Ge11Sn [#156]
functional: SevenNet-0 (machine-learned potential)
ΔHf: 0.02 eV per atom

Al3As2Sb [I-4m2]
functional: DFT (PBEsol)
V/N: 24.9 A^3/atom

PbBr2 [#136], +0.5% biaxial strain parallel to (001)
functional: HSE06@PBE
calculated E_gap: 3.12 eV
experimental value: unstrained PbBr2 (Pnma): band gap = 4.1 eV (8 K, two-photon excitation spectroscopy)

ScPO4 [#82]
functional: PBE+D3(BJ)-ATM
single-crystal elastic constant C33: 29.08 GPa
single-crystal elastic constant C44: 1.71 GPa
Poisson's ratio νH in the Hill approximation: 0.200
speed of sound (longitudinal, polycrystalline): 2.856 km s⁻¹
polycrystalline transverse sound velocity: 1.748 km s⁻¹
Debye characteristic temperature from elastic data: 210.7 K

Co3NiGe4 [#146], -1.6% biaxial strain parallel to (0001)
functional: DFT-LDA
strain energy per atom: 6.279 meV atom⁻¹
average in-plane stress (tensile positive): -5.467 GPa

fluorite-type NiSi2
functional: CHGNet 0.3.0 (machine-learned potential)
V/N: 13.1 A^3/atom
experimental value: volume = 13.17 Å³/atom (diffraction)

YSc2N3 [#12], +1.5% uniaxial strain parallel to [010]
functional: PET-OMat-S (machine-learned potential)
strain energy per atom: 2.701 meV atom⁻¹
uniaxial normal stress (compression negative): 4.586 GPa

LiScCoH5 [#129], +1.5% biaxial strain parallel to (001)
functional: DFT-LDA
remark: doubtful: the gap is so narrow that the bands may be crossed or inverted
calculated E_gap: 0.11 eV

HfO2 [Pnma], on the lattice of TiO2
functional: DFT (PBE)
nearest-neighbor distance averaged over all atoms: 1.964 Å
average distance from the Hf site to its 5 nearest neighbors: 2.015 Å

CrNbN2 [#187]
functional: MACE-MPA-0 (machine-learned potential)
softest optical mode frequency at q = 0 (negative if unstable): 162.3 1/cm

α-PtO2 [#164], +3.6% equibiaxial strain in (0001), other strain components zero
functional: PBE+D3(BJ)
nearest-neighbor distance averaged over all atoms: 2.075 Å
minimum distance from O to its nearest neighbors: 2.075 Å
first-shell O bond distance (max.): 2.075 Å

In2Ga3BSb6 [#25]
functional: DFT (PBEsol)
ΔHf: 0.06 eV per atom

Pb2SnS2Se [#107], +1% uniaxial strain parallel to [100]
functional: DFT (PBEsol)
strain energy per atom: 0.474 meV atom⁻¹
uniaxial normal stress (compression negative): 0.603 GPa

Fe5Rh4Ir [P4/m]
functional: MACE-MPA-0 (machine-learned potential)
remark: without LO-TO splitting
ω_max(Γ): 240 1/cm

B2 AlCo
functional: DFT (PBEsol)
single-crystal elastic constant C44: 152.9 GPa
Poisson's ratio νH in the Hill approximation: 0.249
speed of sound (longitudinal, polycrystalline): 7.477 km s⁻¹
polycrystalline transverse sound velocity: 4.322 km s⁻¹
Debye characteristic temperature from elastic data: 635.9 K
experimental value: Debye temperature = 630 K (calorimetric, adiabatic low-temperature calorimetry)

LiMgPtSn [#216]
functional: DFT (PBEsol)
softest optical mode frequency at q = 0 (negative if unstable): 120.3 1/cm

Sr2RuTaO6 [#123]
functional: DFT (PBE)
V/N: 13.0 A^3/atom

Sr2RuNbO6 [#87]
functional: DFT (PBEsol)
remark: without LO-TO splitting
ω_max(Γ): 813 1/cm

WCrB8 [C2/m]
functional: DFT-LDA
electronic DOS in a window of about ±0.2 eV centered on the Fermi energy: 0.116 states/eV per atom

CdI2, 2D slab, +2% equibiaxial in-plane strain
functional: HSE06@PBE
calculated E_gap: 3.46 eV

InGa5As5Sb [#156]
functional: r2SCAN meta-GGA
lattice parameter a: 4.102 Å
length of lattice vector c: 20.37 Å
volumetric mass density: 5.369 g/cm³
nearest-neighbor distance averaged over all atoms: 2.488 Å
minimum distance from In to its nearest neighbors: 2.577 Å
first-shell In bond distance (max.): 2.647 Å

In2GaAlS5O [#8]
functional: MACE-MPA-0 (machine-learned potential)
ΔHf: -0.83 eV per atom

Ta2CN [#129], +2% biaxial strain parallel to (100)
functional: DFT (PBE)
electronic DOS in a window of about ±0.2 eV centered on the Fermi energy: 0.380 states/eV per atom
strain energy per atom: 14.56 meV atom⁻¹
average in-plane stress (tensile positive): 10.51 GPa

TaNbC [P3m1], -1.5% biaxial strain in the (0001) plane
functional: DFT-LDA
electronic DOS in a window of about ±0.2 eV centered on the Fermi energy: 0.308 states/eV per atom
strain energy per atom: 10.45 meV atom⁻¹
average in-plane stress (tensile positive): -8.860 GPa

CaZrIr6Si4 [#191]
functional: PET-OMat-S (machine-learned potential)
ΔHf: -0.73 eV per atom

TaNb3Se8 [#10], +0.75% uniaxial strain parallel to [100]
functional: DFT-LDA
electronic DOS in a window of about ±0.4 eV centered on the Fermi energy: 0.632 states/eV per atom

Li2ZrSeO6 [#146]
functional: DFT-LDA
remark: doubtful: it includes the strain energy of another functional's geometry
ΔHf: -2.21 eV per atom

GeSi5C5Sn [#8]
functional: DFT (PBEsol)
ΔHf: 0.24 eV per atom

ScSb3Se3Te3 [#8]
functional: optB88-vdW
CBM effective mass: 0.23 mₑ

In3PAs2 [#119]
functional: GFN1-xTB (tight binding)
softest optical mode frequency at q = 0 (negative if unstable): 23.36 1/cm

SnSiC2 [#187]
functional: DFT-LDA
remark: without LO-TO splitting
ω_max(Γ): 912 1/cm

B3Al2Sb5 [#5]
functional: PBE+D3(BJ)
remark: doubtful: it includes the strain energy of another functional's geometry
ΔHf: 0.32 eV per atom